Compound; Symmetry; Case; Functional; Volume [Å³/atom]; measured
nevskite (BiSe); P-3m1; -; vdW-DF-C09; 29.7; BiSe (Fm-3m): volume = 26.87 Å³/atom (diffraction)
Pb3HfNb2O9; Cmmm; +1% biaxial strain in the (100) plane; DFT-LDA; 13.2; -
monoclinic PbGe5; C2/m; uniaxial strain ε = +1.5% along [100]; DFT (PBE); 26.9; -
MgZnSc4O8; F-43m; -; SevenNet-0 (machine-learned potential); 12.3; -
PbMgFeH6; F-43m; -; revPBE; 9.7; -
orthorhombic Nb4Hf4CN7; Amm2; at p = 5 GPa; DFT (PBEsol); 10.9; -
rhombohedral CoZnTe2; R3m; -; SevenNet-0 (machine-learned potential); 26.3; -
tetragonal ZrTiN2; P4/mmm; -1.6% equibiaxial strain in (001); LAK; 10.9; -
trigonal Te; P3121; +0.75% uniaxial strain along [1-100]; DFT (PBEsol); 32.2; unstrained Te (P3121): volume = 34.00 Å³/atom (diffraction)
La2FeTiS6; Fm-3m; at 4.5 GPa; PET-OMAD-S (machine-learned potential); 18.1; -
trigonal Zr2S3Te; P3m1; -; PBE+D3(BJ); 23.3; -
B1 LaAs; -; -; PET-OMAD-S (machine-learned potential); 28.9; volume = 29.09 Å³/atom (diffraction)
cubic LiZnP; F-43m; -2% equibiaxial strain in (001); PET-OMAD-S (machine-learned potential); 14.8; unstrained LiZnP (F-43m): volume = 16.08 Å³/atom (diffraction)
trigonal TiS2; P-3m1; +1% equibiaxial strain in (0001); r2SCAN+rVV10; 19.5; unstrained TiS2 (P-3m1): volume = 18.96 Å³/atom (diffraction)
MgZn2S2Se; P3m1; at 4 GPa; DFT (PBE); 21.0; -
tetragonal Li2AgF6; P-421m; -; SevenNet-0 (machine-learned potential); 12.5; -
MgZnSiO4; C2/m; -3% uniaxial strain along [010]; r2SCAN meta-GGA; 10.4; -
tetragonal BaSrTi2O6; P4/mmm; uniaxial strain ε = -2.4% along [110]; CHGNet 0.3.0 (machine-learned potential); 12.6; -
hexagonal RuNbCN; P-6m2; -; DFT-LDA; 11.8; -
Ni; Fm-3m; -; DFT (PBEsol); 10.4; volume = 10.94 Å³/atom (diffraction)
Sr2ZrSnO6; P4/mmm; at 6 GPa; PET-OMat-S (machine-learned potential); 13.7; -
monoclinic CdZnO2; Cm; -1% equibiaxial strain in (001); DFT (PBEsol); 13.6; -
rhombohedral In4BAsSb4; R3m; -; PET-OMAD-S (machine-learned potential); 29.8; -
trigonal Cd5PbSe6; P-3m1; -; PBE+D3; 24.0; -